Calculated properties

Task: estimate the GGA-PBEsol result for CdZn4S4Te in #160.
Answer: formation energy -0.67 eV per atom

Q: What does r²SCAN give for NiCuAl2 in #99?
A: The average volume per atom is 12.7 Å³ per atom.

Q: What does GGA-PBEsol give for 3R-CuRhO2 (under uniaxial strain of -1.6% in the [1-100] direction) (remark: doubtful)?
A: The directionally averaged hole effective mass (harmonic mean) is 1.861 mₑ.

Q: What does PET-OMat-S (machine-learned potential) give for NiFe7B4 in #35?
A: The formation energy is -0.29 eV per atom.

Q: What does GGA-PBEsol give for Sc2ZnSiO6 in #14 (remark: doubtful)?
A: The directionally averaged hole effective mass (harmonic mean) is 3.013 mₑ.

Q: What does LDA give for Co2SSe in #156?
A: The average DOS within approximately ±0.4 eV of the Fermi level is 0.948 states/eV per atom.

Task: estimate the RPBE result for CdZn3S2Te2 in #115.
Answer: theoretical minimum direct band gap 0.787 eV

Q: What does GGA-PBEsol give for Al4P2AsSb in #160?
A: The formation energy is -0.37 eV per atom.

Q: What does GGA-PBEsol give for GePb3 in #115?
A: The average DOS within approximately ±0.2 eV of the Fermi level is 0.257 states/eV per atom.

Q: What does vdW-DF-cx give for B8N7P in #42 (remark: doubtful: it includes the strain energy of another functional's geometry)?
A: The formation energy is -1.07 eV per atom.

Q: What does RPBE give for simple cubic antimony (under 0.5 GPa)?
A: The average volume per atom is 30.5 Å³ per atom.
Experimentally, Sb (Pm-3m) at ambient pressure has a volume of 31.55 Å³/atom (diffraction).

Q: What does MACE-MPA-0 (machine-learned potential) give for w-boron arsenide ((0001)-plane biaxial strain: +2.4%)?
A: The E_strain is 17.07 meV atom⁻¹ and the ⟨σ_∥⟩ (tension positive) is 7.939 GPa.